{"formula": "monoclinic AsGaIn2PSb", "sg": "Cm", "xc": "PET-MAD-S 1.6 (machine-learned potential)", "E_f [eV atom⁻¹]": -0.31}
{"formula": "rhombohedral MgSe3Si", "sg": "R-3", "xc": "PBEsol+SOC", "E_f [eV atom⁻¹]": -0.64}
{"formula": "tetragonal Ag2GeSn", "sg": "P4/mmm", "xc": "GGA-PBEsol", "frequency of the lowest Γ-point optical mode (negative values denote imaginary frequencies) [cm^-1]": 51.75, "ρab (phonon-limited, 300 K) [μΩ-cm]": 12.45, "c-axis resistivity due to electron-phonon scattering at 300 K [μΩ-cm]": 14.98, "total EPC strength λ": 0.799, "electronic mean free path at T = 300 K [nm]": 7.672}
{"formula": "Mg4TaNbN6", "sg": "Cm", "xc": "DFT-LDA", "directionally averaged hole effective mass (harmonic mean) [m₀]": 1.986}
{"formula": "tetragonal GaSbTi", "sg": "P4/nmm", "xc": "GGA-PBEsol", "E_f [eV atom⁻¹]": -0.38}
{"formula": "Sr3CaSe8", "sg": "P2", "case": "+2.4% uniaxial strain along [001], other dimensions held", "xc": "HSE", "frequency of the lowest Γ-point optical mode (negative values denote imaginary frequencies) [cm^-1]": 50.14}
{"formula": "rhombohedral AlPSZn", "sg": "R3m", "xc": "mBEEF", "remark": "doubtful", "average electron effective mass [m₀]": 0.25}
{"formula": "cubic HgMg3Se4", "sg": "P-43m", "xc": "r²SCAN", "atomic volume [Å³ per atom]": 27.0}
{"formula": "orthorhombic silver tetrathiophosphate (Ag3PS4)", "sg": "Pmn21", "case": "under biaxial strain of +0.5% in the (100) plane", "xc": "GGA-PBEsol", "remark": "doubtful", "mean high-frequency relative permittivity": 7.859, "directionally averaged long-wavelength refractive index": 2.803}
{"formula": "hexagonal lead(II) telluride (PbTe)", "sg": "P63/mmc", "measured": "PbTe (Fm-3m): volume 33.90 Å³/atom (diffraction)", "xc": "DFT-LDA", "atomic volume [Å³ per atom]": 33.2}
{"formula": "monoclinic scandium sesquisulfide (Sc2S3)", "sg": "C2/m", "measured": "Sc2S3 (Fddd): band gap 2.78 eV", "xc": "r2SCAN0", "theoretical band gap [eV]": 2.88}
{"formula": "orthorhombic MoN2Ti2V", "sg": "Imm2", "case": "-3% [001] uniaxial strain", "xc": "r²SCAN", "theoretical band gap [eV]": 0.00}
{"formula": "CdGaPSe", "sg": "R3m", "xc": "r²SCAN", "average electron effective mass [m₀]": 0.09}
{"formula": "GaIn4N5", "sg": "I4/m", "xc": "r²SCAN", "VRH shear modulus G [GPa]": 113.6, "polycrystalline Young's modulus (Hill) [GPa]": 284.6, "C11 [GPa]": 324.9, "C12 [GPa]": 118.5, "C13 [GPa]": 137.4}
{"formula": "rhombohedral AlAuSe2", "sg": "R-3m", "xc": "r²SCAN", "average electron effective mass [m₀]": 0.17}
{"formula": "orthorhombic N2NbV", "sg": "Imm2", "case": "+2.4% [001] uniaxial strain", "xc": "r²SCAN", "density of states within about 0.2 eV of the Fermi energy [states/eV per atom]": 0.116, "elastic strain energy [meV per atom]": 8.804, "uniaxial tensile stress (negative in compression) [GPa]": 12.02}
{"formula": "orthorhombic C2TaTi", "sg": "Pmmn", "xc": "GGA-PBEsol", "E_f [eV atom⁻¹]": -0.86}
{"formula": "Hf4GeSn3", "sg": "P-43m", "xc": "r²SCAN", "remark": "without LO-TO splitting", "top zone-centre optical mode [cm^-1]": 198}
{"formula": "monoclinic AsAuKRb", "sg": "P21/m", "case": "under biaxial strain of -0.75% in the (010) plane", "xc": "GGA-PBEsol", "remark": "doubtful", "mean high-frequency relative permittivity": 7.258, "directionally averaged long-wavelength refractive index": 2.694}
{"formula": "tetragonal CaNbP", "sg": "P4/nmm", "case": "with the lattice vectors of CaZrP", "xc": "r²SCAN", "density of states within about 0.2 eV of the Fermi energy [states/eV per atom]": 0.840, "direction-averaged ωp [eV]": 2.473, "intraband plasma frequency ωp (E ∥ ab) [eV]": 2.743, "Drude plasma frequency for light polarized along c [eV]": 1.816, "orientationally averaged ρλ figure of merit [10⁻¹⁶ Ω m²]": 22.52, "(ρλ)_ab [10⁻¹⁶ Ω m²]": 20.56}
{"formula": "trigonal BaO8S2Sr", "sg": "P-3m1", "xc": "r2SCAN+D3(BJ)-ATM", "theoretical band gap [eV]": 5.65}
{"formula": "Ni2CuAl", "sg": "P4/mmm", "measured": "Ni2CuAl (alloy, Pm-3m): formation enthalpy -155.6 kJ/mol (high-temperature direct reaction calorimetry)", "xc": "r2SCAN-L", "E_f [eV atom⁻¹]": -0.39}
{"formula": "Zr6MoW3", "sg": "Amm2", "xc": "optB88-vdW", "density of states within about 0.2 eV of the Fermi energy [states/eV per atom]": 1.477}
{"formula": "trigonal As4Ca3Cd2Cu2", "sg": "P-3m1", "xc": "HSE", "E_f [eV atom⁻¹]": -0.83}
{"formula": "AlB2-type calcium disilicide", "case": "under 5 GPa pressure", "measured": "CaSi2 (C12, R-3m) at ambient pressure: density 2.5 g/cm³", "xc": "r²SCAN", "length of lattice vector a [Å]": 3.979, "unit cell dimension c [Å]": 4.151, "mass density [g/cc]": 2.808, "mean distance to the closest neighbouring atom [Å]": 2.564, "minimum first-shell distance around Si [Å]": 2.297, "longest Si–neighbour distance in the first coordination sphere [Å]": 2.297}
{"formula": "trigonal GeInS3", "sg": "P-31m", "xc": "r2SCAN+rVV10", "E_f [eV atom⁻¹]": -0.64}
{"formula": "trigonal SeSr3Te2", "sg": "P-3m1", "xc": "revM11", "theoretical lowest direct bandgap [eV]": 7.780}
{"formula": "ZrTi3Fe2Al6", "sg": "R3m", "xc": "PBEsol+DMFT", "largest persistent d-electron local moment in the paramagnet [Bohr magnetons]": 0.890, "largest instantaneous d-shell magnetic moment [Bohr magnetons]": 1.931, "quasiparticle mass enhancement 1/Z": 1.490}
{"formula": "AgZnF3", "sg": "Pm-3m", "xc": "r²SCAN", "E_f [eV atom⁻¹]": -1.99}
{"formula": "monoclinic Hf2SSe5Sn", "sg": "Cm", "case": "+2% [010] uniaxial strain", "xc": "HSE06+D3(BJ)", "theoretical lowest direct bandgap [eV]": 0.811, "elastic strain energy [meV per atom]": 3.177, "uniaxial tensile stress (negative in compression) [GPa]": 2.104}
{"formula": "tetragonal zircon bismuth orthovanadate", "case": "under biaxial strain of +0.8% in the (001) plane", "measured": "unstrained BiVO4 (I41/amd): volume 14.63 Å³/atom (diffraction)", "xc": "r²SCAN", "atomic volume [Å³ per atom]": 14.5}
{"formula": "hexagonal MoSe4V", "sg": "P-6m2", "xc": "r2SCAN+D3(BJ)", "largest local spin magnetic moment μ_spin [Bohr magnetons]": 1.092}